- Ni₅Pt [Cmmm]: r2SCAN meta-GGA mean atomic volume 11.4 Å^3/atom
- BaSr₂Zn₂ [C2/c]: r2SCAN meta-GGA mean atomic volume 39.1 Å^3/atom
- BaSn(PO₄)₂ [P-3]: r2SCAN meta-GGA mean atomic volume 13.7 Å^3/atom; vs observed: BaSn(PO4)2 (C2/m): volume 14.13 Å³/atom (293 K, diffraction)
- Ca₃Si₂As₄ [C2/c]: r2SCAN meta-GGA mean atomic volume 24.1 Å^3/atom; vs observed: Ca3Si2As4 (P21/c): volume 23.92 Å³/atom (diffraction)
- TlAl(BO₃)₂ [R-3]: r2SCAN meta-GGA mean atomic volume 9.6 Å^3/atom
- Ca2Ga [P-62m]: r2SCAN meta-GGA mean atomic volume 29.8 Å^3/atom
- Rb₂KCeBr₆ [P2₁/c]: r2SCAN+U mean atomic volume 39.6 Å^3/atom
- MnCrV₄O₁₂ [P1]: r2SCAN+U mean atomic volume 13.4 Å^3/atom
- Zr5GaSn3 [P63/mcm]: r2SCAN meta-GGA mean atomic volume 21.4 Å^3/atom; vs observed: volume 21.21 Å³/atom (diffraction)
- ZrNbFe₄ [P-3m1]: r2SCAN meta-GGA mean atomic volume 14.3 Å^3/atom
- Ti₇Ga₃ [C2/m]: r2SCAN meta-GGA mean atomic volume 16.3 Å^3/atom
- CaCdPb [P-62m]: r2SCAN meta-GGA mean atomic volume 27.8 Å^3/atom
- ScCo₆Si₄ [P-6m2]: r2SCAN meta-GGA mean atomic volume 11.7 Å^3/atom
- HfZr5In4 [P4/mmm]: r2SCAN meta-GGA mean atomic volume 22.2 Å^3/atom
- Tm₁₀Mn₁₃C₁₈ [I-43m]: r2SCAN meta-GGA mean atomic volume 12.3 Å^3/atom
- Rh₆Sn₄B [P6₃/mmc]: r2SCAN meta-GGA mean atomic volume 17.1 Å^3/atom; vs observed: volume 16.88 Å³/atom (diffraction)
- Ti5PtSb3 [P63/mcm]: r2SCAN meta-GGA mean atomic volume 18.1 Å^3/atom
- FeCo₄Al₅ [P4/mmm]: r2SCAN meta-GGA mean atomic volume 11.6 Å^3/atom
- Ni₃Au₄ [I4/mmm]: r2SCAN meta-GGA mean atomic volume 14.5 Å^3/atom
- RhIrPt₂ [Pmm2]: r2SCAN meta-GGA mean atomic volume 14.6 Å^3/atom
- Sc₃Hf₂Zr₃ [Immm]: r2SCAN meta-GGA mean atomic volume 23.3 Å^3/atom
- BaPt₂Ga₃ [Cmcm]: r2SCAN meta-GGA mean atomic volume 20.0 Å^3/atom
- Ag3Al7 [P-1]: r2SCAN meta-GGA mean atomic volume 16.3 Å^3/atom
- K₃B₃O₄(OH)₄·2H₂O [Cmc2₁]: r2SCAN meta-GGA mean atomic volume 9.9 Å^3/atom; vs observed: volume 10.34 Å³/atom (296 K, diffraction)